Computed values

| formula | symmetry | case | theory | result | measured |
|---|---|---|---|---|---|
| Mn$_2$AlAs$_3$ | P$\bar{6}$m2, hexagonal | external pressure of 9 GPa | PBEsol | lattice parameter a 3.755 Å; c-axis lattice parameter 7.060 Å; theoretical density 6.967 g/cm3; average nearest-neighbor distance 2.350 Å; shortest Mn nearest-neighbour distance 2.271 Å; distance from Mn to its farthest first-shell neighbor 2.447 Å | - |
| beta-SnSe | Cmcm, orthorhombic | -2% (010) biaxial strain | rev-vdW-DF2 | lattice parameter a 4.176 Å; b 11.86 Å; c-axis lattice parameter 4.193 Å; theoretical density 6.322 g/cm3; average nearest-neighbor distance 2.762 Å; shortest Se nearest-neighbour distance 2.762 Å | unstrained SnSe (Pnma): density 6.18 g/cm³ (theoretical (fully dense) density) |
| AlB$_5$N$_6$ | P$\bar{6}$2m, hexagonal | - | PBE+D3(BJ) | lattice parameter a 4.527 Å; c-axis lattice parameter 6.445 Å; theoretical density 2.397 g/cm3; average nearest-neighbor distance 1.486 Å; shortest B nearest-neighbour distance 1.411 Å; distance from B to its farthest first-shell neighbor 1.510 Å | - |
| ScNbNi$_2$ | Pm, monoclinic | uniaxial [001] strain of -1.5% | PBE | lattice parameter a 3.062 Å; b 4.152 Å; c-axis lattice parameter 5.009 Å; theoretical density 6.907 g/cm3; average nearest-neighbor distance 2.598 Å; shortest Ni nearest-neighbour distance 2.590 Å | - |
| InGa2PAs2 | P3m1 | - | PBE | lattice parameter a 4.107 Å; c-axis lattice parameter 10.12 Å; theoretical density 4.886 g/cm3; average nearest-neighbor distance 2.473 Å; shortest P nearest-neighbour distance 2.392 Å; distance from P to its farthest first-shell neighbor 2.478 Å | - |
| KCoO$_2$ | Cmme, orthorhombic | -2% (110) biaxial strain | PBEsol | lattice parameter a 5.198 Å; b 5.358 Å; c-axis lattice parameter 7.730 Å; theoretical density 4.012 g/cm3; average nearest-neighbor distance 2.016 Å; shortest Co nearest-neighbour distance 1.732 Å | unstrained KCoO2 (tetragonal, P4/nmm): density 3.65 g/cm³ (powder, directly measured, not X-ray density) |
| ordered Ga$_{0.75}$Al$_{0.25}$P | Amm2, orthorhombic | -0.75% (001) biaxial strain | PBEsol | lattice parameter a 3.823 Å; b 7.644 Å; c-axis lattice parameter 10.96 Å; theoretical density 3.733 g/cm3; average nearest-neighbor distance 2.350 Å; shortest Al nearest-neighbour distance 2.353 Å | - |
| alpha-quartz GeO$_2$ | - | +0.75% (11$\bar{2}$0) biaxial strain | PBE | lattice parameter a 5.110 Å; c-axis lattice parameter 5.809 Å; theoretical density 3.993 g/cm3; average nearest-neighbor distance 1.767 Å; shortest Ge nearest-neighbour distance 1.766 Å; distance from Ge to its farthest first-shell neighbor 1.772 Å | unstrained GeO2 (hexagonal, P3121): density 4.23 g/cm³ (298 K); unstrained GeO2 (quartz type, P3121): a = 4.972, c = 5.648 Å |
| Ge4SSe3 | Pm | +3.6% uniaxial strain along [100] | rVV10 | lattice parameter a 4.670 Å; b 3.837 Å; c-axis lattice parameter 11.05 Å; theoretical density 4.694 g/cm3; average nearest-neighbor distance 2.562 Å; shortest Se nearest-neighbour distance 2.606 Å | - |
| In$_2$AlPAs$_2$ | P3m1, trigonal | - | PBE | lattice parameter a 4.210 Å; c-axis lattice parameter 10.33 Å; theoretical density 4.581 g/cm3; average nearest-neighbor distance 2.535 Å | - |
| NiCu2Zn | P4/mmm | -0.8% uniaxial strain along [110] | PBE | lattice parameter a 3.591 Å; c-axis lattice parameter 3.728 Å; theoretical density 8.677 g/cm3; average nearest-neighbor distance 2.530 Å; shortest Cu nearest-neighbour distance 2.530 Å; distance from Cu to its farthest first-shell neighbor 2.588 Å | unstrained NiCu2Zn (P4/mmm): a = 3.635, c = 3.635 Å (diffraction) |
| ordered In$_{0.5}$Ga$_{0.5}$P | P3m1, trigonal | -1.6% (0001) biaxial strain | PBE | lattice parameter a 3.977 Å; c-axis lattice parameter 6.723 Å; theoretical density 4.445 g/cm3; average nearest-neighbor distance 2.422 Å; shortest P nearest-neighbour distance 2.381 Å; distance from P to its farthest first-shell neighbor 2.574 Å | - |
| Ba$_2$OCl$_2$ | Cmmm, orthorhombic | - | r2SCAN | lattice parameter a 5.246 Å; b 14.60 Å; c-axis lattice parameter 3.654 Å; theoretical density 4.290 g/cm3; average nearest-neighbor distance 2.845 Å | - |
| ordered Sn$_{0.5}$Ge$_{0.5}$O$_2$ | Cmmm, orthorhombic | -1.5% (010) biaxial strain | PBE | lattice parameter a 6.429 Å; b 6.669 Å; c-axis lattice parameter 3.040 Å; theoretical density 6.505 g/cm3; average nearest-neighbor distance 1.926 Å; shortest O nearest-neighbour distance 1.877 Å | - |
| HfZrTiSiO$_8$ | I$\bar{4}$m2, tetragonal | +2% (110) biaxial strain | PBE | lattice parameter a 6.734 Å; c-axis lattice parameter 6.338 Å; theoretical density 5.478 g/cm3; average nearest-neighbor distance 1.803 Å; shortest Si nearest-neighbour distance 1.659 Å; distance from Si to its farthest first-shell neighbor 1.659 Å | - |
| ordered ScIn$_{0.5}$Ga$_{0.5}$O$_3$ | P$\bar{3}$m1, trigonal | +0.8% (0001) biaxial strain | PBEsol | lattice parameter a 3.387 Å; c-axis lattice parameter 12.32 Å; theoretical density 5.027 g/cm3; average nearest-neighbor distance 2.064 Å; shortest O nearest-neighbour distance 1.956 Å; distance from O to its farthest first-shell neighbor 2.218 Å | - |